CsNb3Sn5 [P6/mmm] by DFT (r2SCAN) -> density 5.98 g/cm³, energy above competing phases 124 meV/atom, cohesive energy 4.13 eV/atom, states at Fermi level 0.59 per eV per atom
La3Co [Pnma] by DFT (r2SCAN) -> density 6.60 g/cm³, energy above competing phases 25 meV/atom, cohesive energy 4.15 eV/atom, states at Fermi level 0.94 per eV per atom
Pb2Al6SnSi6O24 [P-3] by DFT (r2SCAN) -> formation energy -2.9 eV/atom
PtTlPb [F-43m] by r2SCAN+rVV10 -> density 13.67 g/cm³, energy above competing phases 17 meV/atom, cohesive energy 4.03 eV/atom, states at Fermi level 0.38 per eV per atom
Li6Zn3N4 [P3m1], elements: metals by DFT (r2SCAN) -> energy of the cheapest swap of two unlike atoms 0.08 eV
Li3Ca2PN4 [P21] by DD-RSH-CAM -> calculated band gap 4.6 eV
Sc3V15C13 [P2/m] by DFT (r2SCAN) -> formation energy -0.6 eV/atom
GaZr2O4(AsO4) [I-4] by hybrid DFT (HSE06) -> calculated band gap 5.4 eV
Ag5MgBeAl5Te12 [P1] by HSEsol -> volume 29 Å³/atom
La2Pt5B2 [P4/mmm], (113) surface by DFT (LDA) -> surface energy 1.3 J/m2
ScMgCu4 [F-43m] by DFT (r2SCAN) -> magnetic moment 0.0 μB/atom
RbBa6SrBi3Te3 [R3] by hybrid DFT (HSE06) -> calculated least direct gap 1.66 eV, calculated band gap with spin-orbit coupling 1.19 eV
LuOs2SiC [Cmcm] by DFT (r2SCAN) -> shear modulus 87 GPa, Young's modulus 232 GPa
Co2Rh [C2/m], (101) surface by DFT (r2SCAN) -> work function 4.8 eV
LiCuGaAlS4 [I-4] by the study of doping limits (r2SCAN, against HSE06's band edges) -> p-type doping limit above the valence-band top 0.19 eV, n-type doping limit below the conduction-band bottom 1.32 eV
Ac2OsN3 [Immm], (110) surface by r2SCAN+rVV10 -> work function 2.9 eV
Si6O5(PO4)5 [P1] by DFT (r2SCAN) -> density 2.73 g/cm³, energy above competing phases 57 meV/atom, cohesive energy 5.80 eV/atom
Ag [Immm] by r2SCAN+rVV10 -> magnetic moment 0.0 μB/atom
CuBSe2 [P-4m2], (112) surface by r2SCAN+rVV10 -> surface energy 0.3 J/m2
TaNb [P42/mmc], (101) surface by DFT (r2SCAN) -> surface energy 2.5 J/m2
EuMgIn11Al3F24 [Cmmm] by HSEsol -> formation energy -2.5 eV/atom
KGd2H2Se2 [P63/mmc], (10-12) surface by DFT (r2SCAN) -> work function 3.6 eV
CsPt2Sb [Pmmn] by r2SCAN+rVV10 -> formation energy -0.4 eV/atom
KNi2B2 [Cmcm] by DFT (r2SCAN) -> formation energy -0.2 eV/atom
BeRh2O4 [Fd-3m] by hybrid DFT (HSE06) -> calculated least direct gap 3.18 eV, density 7.00 g/cm³, energy above competing phases 144 meV/atom
Ba7SrPb6Ti2O24 [Cm] by hybrid DFT (HSE06) -> magnetic moment 0.0 μB/atom
double perovskite Sr2CdWO6 [P21/c], (011) surface by r2SCAN+rVV10 -> surface energy 1.3 J/m2
FeCo4Al [C2/m] by DFT (r2SCAN) -> formation energy -0.2 eV/atom
Mo3Ir [Pm-3n], (100) surface by DFT (PBEsol) -> work function 4.6 eV
Zr2Ru4PbSn [P4/mmm], (111) surface by DFT (r2SCAN) -> surface energy 2.2 J/m2
AgCdAsS3 [P4322] by hybrid DFT (HSE06) -> formation energy -0.3 eV/atom
Ga2S3 [P63cm] by DFT (r2SCAN) -> volume 28 Å³/atom [lab value: Ga2S3 (Cc): volume = 21.34 Å³/atom (294 K, diffraction)]